First-principles data

Mg4CdHgO6 [P2/m, monoclinic] by PBEsol -> average electron effective mass 0.26 m0
Ge3Si [R-3m, rhombohedral], +1.5% equibiaxial strain in (0001) by HSEsol (remark: doubtful: the step to a band edge, which was taken from another method's bands, may not hold here) -> calculated minimum direct band gap 0.568 eV
NbMoN2 [P-3m1, trigonal], +2% biaxial strain in (10-10), no Poisson relaxation by LAK -> D(E) averaged from about 0.2 eV below to about 0.2 eV above EF 0.399 states/eV per atom, ⟨vF⟩ 5.892 10⁵ m/s
Li2AgHF2 [P-3m1, trigonal], -1.5% equibiaxial strain in (0001) by PBEsol -> D(E) averaged from about 0.2 eV below to about 0.2 eV above EF 0.089 states/eV per atom, strain energy Es 1.786 meV atom⁻¹, mean in-plane stress σ∥ (positive = tensile) -1.967 GPa
tetragonal SrTiO3 [I4/mcm], +1.5% biaxial strain in the (001) plane, other dimensions held by PBEsol -> lowest zone-center optical phonon frequency (negative if imaginary) -155.1 cm^-1, mean electronic dielectric constant ε∞ 6.417, n∞ (orientational average) 2.533; vs experiment: unstrained SrTiO3 (Pm-3m): electronic permittivity 6.1 (refractive index squared), refractive index 2.49 (average index)
Cu2InGaO4 [P2/m, monoclinic], uniaxial strain ∥ [100]: -3% by B3LYP -> calculated band gap Eg 2.59 eV
SrHf5 [P2/m, monoclinic] by rSCAN -> D(E) averaged from about 0.2 eV below to about 0.2 eV above EF 1.155 states/eV per atom
HfTaC2 [P-4m2, tetragonal], +1% equibiaxial strain in (100) by PBEsol -> lattice constant c 4.964 Å, crystal density 10.79 g/cc, nearest-neighbor distance averaged over all atoms 2.101 Å, shortest Ta nearest-neighbour distance 2.077 Å, maximum distance from Ta to its first-shell neighbors 2.086 Å, lattice strain perpendicular to the (100) planes -0.910 %; vs experiment: unstrained Ta0.5Hf0.5C (alloy, rock salt, Fm-3m): density 13.6 g/cm³ (X-ray diffraction)
AlScO3 [Pm-3m, cubic] by vdW-DF -> average electron effective mass 0.67 m0
Nb2WMoS8 [Cm, monoclinic], -4.5% [001] uniaxial strain, lateral dimensions fixed by PBE+D3(BJ) -> calculated band gap Eg 0.00 eV
ZrTiO4 [C2/m, monoclinic], uniaxial strain ∥ [010]: +1.6% by MACE-MPA-0+D3(BJ) (machine-learned potential) -> average volume per atom 13.7 Å^3/atom
RhCo3 [P21/m, monoclinic], -3% equibiaxial strain in (100) by SevenNet-l3i5 (machine-learned potential) -> strain energy Es 13.40 meV atom⁻¹, mean in-plane stress σ∥ (positive = tensile) -5.834 GPa
SnS [Pnma, orthorhombic], lattice parameters set to SnSe values by rVV10 -> incompressibility 14 GPa; vs experiment: SnS (Pnma): bulk modulus 36.6 GPa (synchrotron powder XRD under pressure)
GeSi3C3Sn [P3m1], -1.6% uniaxial strain along [11-20] by PBE -> average volume per atom 14.2 Å^3/atom
WTaS2Te2 [P3m1, trigonal] by PBE+D3(BJ) -> crystal density 8.897 g/cc, nearest-neighbor distance averaged over all atoms 2.548 Å, unit-cell parameter a 3.394 Å, lattice constant c 12.80 Å, mean Ta-site bond distance (CN = 3) 2.454 Å
NaAlSi [P4/nmm, tetragonal], uniaxial strain ∥ [001]: +1.5% by PBEsol -> D(E) averaged from about 0.2 eV below to about 0.2 eV above EF 0.146 states/eV per atom
MoReS4, sheet, -1.6% biaxial strain in its plane by LDA+SOC (remark: doubtful: the average over energy may be far from the value at the Fermi level itself, and can even change the other way) -> D(E) averaged from about 0.2 eV below to about 0.2 eV above EF 0.483 states/eV per atom
Ge2SSe [Pmn21], -1.5% uniaxial strain along [100], other dimensions held by rev-vdW-DF2 -> calculated minimum direct band gap 0.954 eV; vs experiment: unstrained Ge2SSe (alloy, Pnma): smallest direct gap 1.38 eV (polarised absorption and photoreflectance)
BiGaSeTe2, 2D form by PBE -> CBM depth below vacuum 4.37 eV
Be8Mn4Pd [I4/mmm] by PBE -> average volume per atom 10.2 Å^3/atom
Ta3NbO10 [Pm], +1% uniaxial strain along [010] by PBE -> average volume per atom 14.2 Å^3/atom
ZrTiGe2 [Amm2, orthorhombic], +2% biaxial strain in (001), no Poisson relaxation by RPBE -> calculated band gap Eg 0.00 eV
Mg2Zn2SSe3 [P3m1, trigonal], +0.5% equibiaxial strain in (0001) by PBEsol -> strain energy Es 0.314 meV atom⁻¹, mean in-plane stress σ∥ (positive = tensile) 0.515 GPa
AgCuCoSn [Pmm2, orthorhombic] by PET-MAD-S 1.6 (machine-learned potential) -> average volume per atom 15.0 Å^3/atom